Computed values

- Rh3 Ti2, (001)-oriented film, around 8 Å in thickness: HSE calculated band-gap energy 0.00 eV
- tetragonal Co1 Ni2 Pd1(100) [I-4m2, No. 119], 7.1 Å slab: HSE calculated band-gap energy 0.00 eV
- tetragonal Mg1 Mn1 Pd6(100) [I4mm, No. 107], 7.8 Å slab: HSE calculated band-gap energy 0.00 eV
- tetragonal Ge2 Mo1 Zr2 [P4/mbm, No. 127]: HISS+SOC calculated band-gap energy 0.00 eV
- rhombohedral KN<sub>3</sub> (potassium azide) [R-3m, No. 166], (10-10) facet, 10.7 Å slab: mBEEF calculated band-gap energy 2.30 eV
- monoclinic Ag2 Ca1 F8 Zn1 [C2/m, No. 12]: r²SCAN calculated band-gap energy 0.00 eV
- SrO2 [Immm], (100) surface, 6.3 Å film: HLE17 calculated band-gap energy 2.40 eV
- orthorhombic Mn1 Pb1 Sn1 [Ima2, No. 46]: GGA-PBEsol calculated band-gap energy 0.00 eV
- orthorhombic Br5 Fr4 Rb1(001) [Immm, No. 71], 12.8 Å slab: HSE calculated band-gap energy 4.45 eV
- rhombohedral ZrSe<sub>2</sub> (zirconium diselenide) [R-3m, No. 166], isolated sheet, 2-layer: TASK calculated band-gap energy 1.17 eV; vs observed: ZrSe2 (P-3m1): band gap 1.1 eV (film, doped, 1 layer, 300 K, ARPES)
- α-quartz GeO2 [P3121]: HISS calculated band-gap energy 6.62 eV; vs observed: band gap 6.6 eV (hexagonal, quartz type)
- hexagonal Li<sub>3</sub>As (lithium arsenide) [P6<sub>3</sub>/mmc, No. 194]: PBEsol+D3(BJ) calculated band-gap energy 0.54 eV
- orthorhombic Bi4 La1 Sb1 Y4 [Immm, No. 71]: HLE17 calculated band-gap energy 0.00 eV
- orthorhombic B1 F5 Sr1 [Amm2, No. 38]: HSE calculated band-gap energy 9.06 eV
- beta-Zn2V2O7 [C2/m]: DFT-LDA calculated band-gap energy 1.80 eV
- Cu1 Ga1 Ni1 Rh1, (110)-oriented film, ≈8 Å thick, Cu → Mn substitution at the outermost Cu sites: HSE calculated band-gap energy 0.00 eV
- rhombohedral C1 Cr1 N1 Nb1(11-20) [R3m, No. 160], 6.1 Å slab: HSE calculated band-gap energy 0.00 eV
- orthorhombic Al4 Ca1 Ni2 Sc1(010) [Amm2, No. 38], 6.0 Å slab: HSE calculated band-gap energy 0.00 eV
- RuGeSi [P4/nmm], (001) surface, 16.1 Å film: r2SCAN+SOC calculated band-gap energy 0.00 eV
- rhombohedral Cl2 Fr1 K1(11-20) [R-3m, No. 166], 9.3 Å slab: r2SCAN+D3(BJ) calculated band-gap energy 4.76 eV
- PdGaF6 [P-1], (010) surface, 3.7 Å film: PBEsol+DMFT calculated band-gap energy 2.17 eV
- monoclinic Ag1 In1 Te3 Zn1(010) [Cm, No. 8], 4.5 Å slab: HSE calculated band-gap energy 2.32 eV
- rhombohedral Al2 Ga2 Rh3(0001) [R-3m, No. 166], 6.7 Å slab: r²SCAN calculated band-gap energy 0.00 eV
- tetragonal Ge1 Y1 Zr1(100) [P4/nmm, No. 129], 12.4 Å slab: r²SCAN calculated band-gap energy 0.00 eV